Simulation summary

| Compound | Symmetry | Method | K_0 [GPa] | experimental value |
|---|---|---|---|---|
| vacancy-ordered double perovskite Cs2SnBr6 | - | r²SCAN | 11 | bulk modulus 11 GPa (powder, synchrotron X-ray diffraction to 20 GPa) |
| Li2In2GeSe6 | No. 9 | r²SCAN | 25 | - |
| Ba3Fe2O6 | R-3c | r2SCAN+U | 82 | - |
| Ca3GeSi2O9 | C2/c | r²SCAN | 84 | - |